Simulation summary

MgPb3S3Se [No. 160], +1.5% biaxial strain in the (0001) plane by PET-MAD-S 1.6 (machine-learned potential) => volume per atom 25.4 Å3/atom
ordered Ga0.5Al0.5As [No. 115] by PET-OMat-S+D3(BJ) (machine-learned potential) => volume per atom 22.9 Å3/atom
Fe6Co5Ni [No. 71] by DFT (PBEsol) => volume per atom 11.0 Å3/atom
Y3Sc3Al2N8 [No. 160], +0.75% uniaxial strain along [1-100] by HSE06 hybrid DFT => volume per atom 11.8 Å3/atom
cubic CaSiO3 perovskite [Pm-3m] by r2SCAN meta-GGA => volume per atom 9.1 Å3/atom [lab value: CaSiO3 (P-1): volume 12.18 Å³/atom (diffraction)]
Ge3Sn4C3 [No. 160] by DFT (PBEsol) => volume per atom 18.9 Å3/atom
Mn2Ta2CSi2 [I4/mmm] by r2SCAN meta-GGA (remark: doubtful) => volume per atom 12.8 Å3/atom
NpAsS [P4/nmm], +0.5% biaxial strain in the (001) plane by r2SCAN meta-GGA => volume per atom 21.7 Å3/atom